Computed values

With G₀W₀@r2SCAN, we obtain for Al3BN4 (I-42m) a minimum direct G0W0 band gap (r2SCAN starting point) of 4.98 eV and an Eg,dir − Eg (G0W0 on r2SCAN) of 0.00 eV. With G₀W₀@r2SCAN, we obtain for CsSbF₆ (R-3, no. 148) a minimum direct G0W0 band gap (r2SCAN starting point) of 10.67 eV and an Eg,dir − Eg (G0W0 on r2SCAN) of 0.08 eV. Calculations on the rubidium samarium silver selenide RbSm₂Ag₃Se₅ (Cmcm, no. 63) with G₀W₀@r2SCAN (remark: 4f levels left out) yield a minimum direct G0W0 band gap (r2SCAN starting point) of 2.15 eV and an Eg,dir − Eg (G0W0 on r2SCAN) of 0.00 eV. Calculations on the vanadium tungsten oxide V₂WO₈ (C2, no. 5) (start: r²SCAN) with G₀W₀@r2SCAN yield a minimum direct G0W0 band gap (r2SCAN starting point) of 2.55 eV and an Eg,dir − Eg (G0W0 on r2SCAN) of 0.60 eV. Calculations on elpasolite K₂LiAlF₆ (start: r²SCAN) with G₀W₀@r2SCAN yield a minimum direct G0W0 band gap (r2SCAN starting point) of 13.00 eV and an Eg,dir − Eg (G0W0 on r2SCAN) of 0.00 eV. With G₀W₀@r2SCAN, we obtain for Cs₂LiPO₄ (Cmc2₁, no. 36) (start: r²SCAN) a minimum direct G0W0 band gap (r2SCAN starting point) of 7.65 eV and an Eg,dir − Eg (G0W0 on r2SCAN) of 0.00 eV. Calculations on LiAuI4 (P21/c) (start: r²SCAN) with G₀W₀@r2SCAN yield a minimum direct G0W0 band gap (r2SCAN starting point) of 1.56 eV and an Eg,dir − Eg (G0W0 on r2SCAN) of 0.19 eV. Calculations on the titanium tin fluoride TiSnF₈ (P4/mmm, no. 123) (start: r²SCAN) with G₀W₀@r2SCAN yield a minimum direct G0W0 band gap (r2SCAN starting point) of 6.90 eV and an Eg,dir − Eg (G0W0 on r2SCAN) of 0.12 eV. Calculations on Li₂SiN₂ (I-42d, no. 122) (start: r²SCAN) with G₀W₀@r2SCAN yield a minimum direct G0W0 band gap (r2SCAN starting point) of 6.89 eV and an Eg,dir − Eg (G0W0 on r2SCAN) of 0.22 eV. With G₀W₀@r2SCAN, we obtain for ZnAl2Te4 (I-4) (start: r²SCAN) a minimum direct G0W0 band gap (r2SCAN starting point) of 3.00 eV and an Eg,dir − Eg (G0W0 on r2SCAN) of 0.01 eV. Calculations on NaReO4 (Cmcm) (start: r²SCAN) with G₀W₀@r2SCAN yield a minimum direct G0W0 band gap (r2SCAN starting point) of 7.72 eV and an Eg,dir − Eg (G0W0 on r2SCAN) of 0.00 eV. Calculations on hexagonal BaCl₂ (start: r²SCAN) with G₀W₀@r2SCAN yield a minimum direct G0W0 band gap (r2SCAN starting point) of 7.33 eV and an Eg,dir − Eg (G0W0 on r2SCAN) of 0.00 eV. Calculations on the cesium yttrium sulfide CsYS₂ (R-3m, no. 166) with G₀W₀@r2SCAN yield a minimum direct G0W0 band gap (r2SCAN starting point) of 4.44 eV and an Eg,dir − Eg (G0W0 on r2SCAN) of 0.60 eV. Calculations on the sodium magnesium beryllium fluoride Na₂MgBeF₆ (Fm-3m, no. 225) with G₀W₀@r2SCAN yield a minimum direct G0W0 band gap (r2SCAN starting point) of 12.07 eV and an Eg,dir − Eg (G0W0 on r2SCAN) of 0.00 eV. With G₀W₀@r2SCAN, we obtain for the sodium niobium nitride NaNbN₂ (R-3m, no. 166) a minimum direct G0W0 band gap (r2SCAN starting point) of 2.07 eV and an Eg,dir − Eg (G0W0 on r2SCAN) of 0.28 eV. With G₀W₀@r2SCAN, we obtain for Nd4N2Se3 (C2/c) (remark: 4f levels left out) a minimum direct G0W0 band gap (r2SCAN starting point) of 2.51 eV and an Eg,dir − Eg (G0W0 on r2SCAN) of 0.02 eV. With G₀W₀@r2SCAN, we obtain for NbBr₄F (I-4, no. 82) (start: r²SCAN) a minimum direct G0W0 band gap (r2SCAN starting point) of 3.58 eV and an Eg,dir − Eg (G0W0 on r2SCAN) of 0.02 eV. With G₀W₀@r2SCAN, we obtain for Sr₂Sb₂O₂Se₃ (C2/c, no. 15) (start: r²SCAN) a minimum direct G0W0 band gap (r2SCAN starting point) of 2.51 eV and an Eg,dir − Eg (G0W0 on r2SCAN) of 0.00 eV. When Sr2Sb2O2Se3 (P21/c) is measured, the optical gap is 1.72 eV (at an unstated temperature, by diffuse reflectance, on a powder). Calculations on the potassium lithium beryllium fluoride KLiBeF₄ (P6₃, no. 173) with G₀W₀@r2SCAN yield a minimum direct G0W0 band gap (r2SCAN starting point) of 12.25 eV and an Eg,dir − Eg (G0W0 on r2SCAN) of 0.08 eV. Calculations on the zirconium iridium bismuth antimonide Zr₅Ir₅Bi₃Sb₂ (Imm2, no. 44) (start: r²SCAN) with G₀W₀@r2SCAN yield a minimum direct G0W0 band gap (r2SCAN starting point) of 1.32 eV and an Eg,dir − Eg (G0W0 on r2SCAN) of 0.00 eV. Calculations on the lutetium mercury fluoride Lu₂HgF₈ (Cm, no. 8) (start: r²SCAN) with G₀W₀@r2SCAN yield a minimum direct G0W0 band gap (r2SCAN starting point) of 7.13 eV and an Eg,dir − Eg (G0W0 on r2SCAN) of 0.45 eV. With G₀W₀@r2SCAN, we obtain for the barium zinc phosphide BaZn₂P₂ (Pnma, no. 62) (start: r²SCAN) a minimum direct G0W0 band gap (r2SCAN starting point) of 1.04 eV and an Eg,dir − Eg (G0W0 on r2SCAN) of 0.00 eV. With G₀W₀@r2SCAN, we obtain for LuSiH₄Cl₃ (R-3, no. 148) a minimum direct G0W0 band gap (r2SCAN starting point) of 8.51 eV and an Eg,dir − Eg (G0W0 on r2SCAN) of 0.14 eV. With G₀W₀@r2SCAN, we obtain for the lithium fluoride LiF (P-6m2, no. 187) (start: r²SCAN) a minimum direct G0W0 band gap (r2SCAN starting point) of 14.50 eV and an Eg,dir − Eg (G0W0 on r2SCAN) of 0.00 eV. In experiments on LiF (rock salt, Fm-3m), the band gap is 13.7 eV (mostly low-temperature values). With G₀W₀@r2SCAN, we obtain for CsTaS3 (Cmc21) a minimum direct G0W0 band gap (r2SCAN starting point) of 1.56 eV and an Eg,dir − Eg (G0W0 on r2SCAN) of 0.00 eV. With G₀W₀@r2SCAN, we obtain for RaMgAcTaO6 (P42/mmc) (start: r²SCAN) a minimum direct G0W0 band gap (r2SCAN starting point) of 5.78 eV and an Eg,dir − Eg (G0W0 on r2SCAN) of 0.00 eV. With G₀W₀@r2SCAN, we obtain for LiNbN2 (P21/m) (start: r²SCAN) a minimum direct G0W0 band gap (r2SCAN starting point) of 2.23 eV and an Eg,dir − Eg (G0W0 on r2SCAN) of 0.20 eV. With G₀W₀@r2SCAN, we obtain for the magnesium beryllium arsenide MgBe₂As₂ (P-3m1, no. 164) (start: r²SCAN) a minimum direct G0W0 band gap (r2SCAN starting point) of 3.48 eV and an Eg,dir − Eg (G0W0 on r2SCAN) of 2.05 eV. With G₀W₀@r2SCAN, we obtain for pure-silica chabazite (SiO₂) (R-3m, no. 166) (start: r²SCAN) a minimum direct G0W0 band gap (r2SCAN starting point) of 10.11 eV and an Eg,dir − Eg (G0W0 on r2SCAN) of 0.00 eV. In experiments on SiO2 (P42/mnm), the optical gap is 8.75 eV (single crystal, 290 K, optical absorption threshold). Calculations on calcite-type ZnCO₃ with G₀W₀@r2SCAN yield a minimum direct G0W0 band gap (r2SCAN starting point) of 7.90 eV and an Eg,dir − Eg (G0W0 on r2SCAN) of 0.97 eV. Calculations on Li2SiO3 (C2/m) (start: r²SCAN) with G₀W₀@r2SCAN yield a minimum direct G0W0 band gap (r2SCAN starting point) of 10.86 eV and an Eg,dir − Eg (G0W0 on r2SCAN) of 0.32 eV. With G₀W₀@r2SCAN, we obtain for IrSeI (F-43m, no. 216) (start: r²SCAN) a minimum direct G0W0 band gap (r2SCAN starting point) of 1.80 eV and an Eg,dir − Eg (G0W0 on r2SCAN) of 0.00 eV.